Simulation summary

cubic SrTiO3 (space group Pm-3m); HSE06 hybrid DFT; calculated energy gap: 3.25 eV; vs experiment: band gap = 3.2 eV (298 K)
Mo2Te8WZr (space group Pm, #6); optB88-vdW; calculated energy gap: 0.00 eV
W2MoSi6 (space group C2/m), (100) surface, 17.8 Å film; DFT (PBE); calculated energy gap: 0.00 eV
(100) CaMnSn surface (space group P4/nmm, #129), 4.4 Å slab; r2SCAN meta-GGA (remark: not the ground state); calculated energy gap: 0.00 eV
chalcopyrite CuGaSe2; PBE0+D3(BJ); calculated energy gap: 1.75 eV; vs experiment: band gap = 1.67 eV (chalcopyrite)
CSSiZn, slab cut parallel to the (11-20) plane, around 8 Å in thickness, indices relative to the ordered structure's axes, outermost S exchanged for Te; HSE06@PBE; calculated energy gap: 1.46 eV
B2CLaNi2 (space group I4/mmm, #139); r²SCAN+rVV10; calculated energy gap: 0.00 eV
TiHfCN (space group P4/mmm), (110) surface, 6.8 Å film; DFT-LDA; calculated energy gap: 0.00 eV
(110) zinc-blende Si0.5Ge0.5 surface (space group F-43m, #216), 4.0 Å layer with hydrogen surface passivation; WC; calculated energy gap: 2.08 eV; vs experiment: Si0.5Ge0.5 (alloy, amorphous): optical gap = 1.43 eV (film, hydrogenated a-Si,Ge:H, about 50 at.% Ge, magnetron sputtered, Tauc plot)
(010) Ge2NbSi2W surface (space group Amm2, #38), 9.4 Å slab; DFT (PBE); calculated energy gap: 0.00 eV
F4NaY, slab cut parallel to the (11-20) plane, ~8 Å slab cut parallel to {110} of the cubic parent structure, with Tl occupying the outermost Y sites; HSEsol; calculated energy gap: 5.42 eV
ordered Zr0.5Ti0.5PCl (space group Pm, #6), nanosheet, 3 layers thick; r²SCAN+D3(BJ); calculated energy gap: 0.86 eV
BaSn5, slab cut parallel to the (11-20) plane, with a thickness of about 8 Å; DFT (PBEsol); calculated energy gap: 0.00 eV
(001) Ga-I surface, 9.3 Å slab; DFT (PBE); calculated energy gap: 0.00 eV; vs experiment: bulk Ga (Cmce): band gap = 0 eV (a metal, no gap)
C2LaNi, slab cut parallel to the (010) plane, around 9 Å in thickness, indices relative to the ordered structure's axes, outermost C exchanged for Si; DFT (PBEsol); calculated energy gap: 0.00 eV
GeNiPdSi (space group Pmn21, #31); PBE+D2; calculated energy gap: 0.00 eV